HSE06@PBE gives strontium aluminum tantalate (P4/mmm, no. 123) a calculated smallest direct gap of 3.548 eV.

GW (G0W0 from PBE) gives Al2In3N6Sc (P31m, no. 157) (using the Ga3ScAl2N6 cell parameters) a calculated smallest direct gap of 2.886 eV.

DFT-PBE gives ordered Sc0.5Ga0.5N (R-3m, no. 166) a calculated smallest direct gap of 1.289 eV.

DFT-PBE gives cubic ClCsO4 (F-43m, no. 216) (biaxially strained by +2.4% in the (001) plane, cell otherwise fixed) a calculated smallest direct gap of 5.230 eV.

PBE0@PBE predicts that PbSeTeZn (P3m1, no. 156) (using the PbCdSeTe cell parameters) has a calculated smallest direct gap of 2.430 eV.

r2SCAN+rVV10 predicts that Ca4Al2TaNbO12 (I4/mmm) has a calculated smallest direct gap of 1.728 eV.

DFT-PBE gives O6Pb2SnZr (R3m, no. 160) (at a pressure of 7.5 GPa) a calculated smallest direct gap of 3.003 eV.

DFT-HSE06 predicts that GeO7Sc2Si (Cm, no. 8) has a calculated smallest direct gap of 6.549 eV.

HSE06@PBE gives Ca4PI5 (I4/mmm) (on the lattice of Ca4AsI5) a calculated smallest direct gap of 3.019 eV.

DFT-r2SCAN gives AlBN2 (Amm2) (at 0.5 GPa) a calculated smallest direct gap of 3.150 eV.

PBE+D3(BJ) predicts that Al5PAs4 (I-4) (-3% biaxial strain in the (001) plane) has a calculated smallest direct gap of 1.542 eV.

PBE0@PBE predicts that Zn2SSe (P-4m2) (+1.2% uniaxial strain along [001]) has a calculated smallest direct gap of 3.219 eV.

HSE06@PBE gives S8Sn3Zr (R-3m, no. 166) (under uniaxial strain of -2% in the [0001] direction) a calculated smallest direct gap of 1.530 eV.

DFT-PBEsol predicts that CdS6Zn5 (P3m1, no. 156) (at a pressure of 1.5 GPa) has a calculated smallest direct gap of 1.616 eV.

PBEsol+D3(BJ) predicts that Al3As2Sb (P3m1, no. 156) has a calculated smallest direct gap of 0.662 eV.

DFT-HSE06 predicts that strontium titanate (P4mm, no. 99) (biaxially strained by +1.6% in the (001) plane, cell otherwise fixed) has a calculated smallest direct gap of 3.719 eV. Experimentally, unstrained SrTiO3 (cubic perovskite, Pm-3m) has a smallest direct gap of 3.77 eV (single crystal, 300 K, spectroscopic ellipsometry).

HSE06@PBE predicts that AlGaInP3 (P3m1, no. 156) (-3% (0001) biaxial strain) has a calculated smallest direct gap of 1.919 eV.

GW (G0W0 from PBE) predicts that cubic perovskite calcium zirconate (starting from the Pm-3m structure) has a calculated smallest direct gap of 5.145 eV.

GW (G0W0 from PBE) predicts that HfSSe (P3m1, no. 156) (-1% (0001) biaxial strain) has a calculated smallest direct gap of 2.258 eV.

DFT-PBE predicts that ordered Hg0.5Cd0.5Se (P3m1, no. 156) (strained +4.5% in shear between [1-100] and [0001]) (remark: doubtful: the gap is so narrow that the bands may be crossed or inverted) has a calculated smallest direct gap of 0.036 eV.

PBE+D3(BJ) gives As3Ga2In4P3 (Cm, no. 8) (+3% (001) biaxial strain) (remark: doubtful: the gap is so narrow that the bands may be crossed or inverted) a calculated smallest direct gap of 0.086 eV.

HSE03 gives C3HfSi2 (P63mc, no. 186) (using the TiSi2C3 cell parameters) a calculated smallest direct gap of 1.478 eV.

DFT-r2SCAN predicts that SrPbHf2O6 (I4mm) has a calculated smallest direct gap of 4.077 eV.

HSE06@PBE predicts that HfO2 (P42/nmc) (+3% uniaxial strain along [100], other dimensions held) has a calculated smallest direct gap of 6.411 eV. As measured, unstrained HfO2 (phase not stated) has a smallest direct gap of 5.9 eV.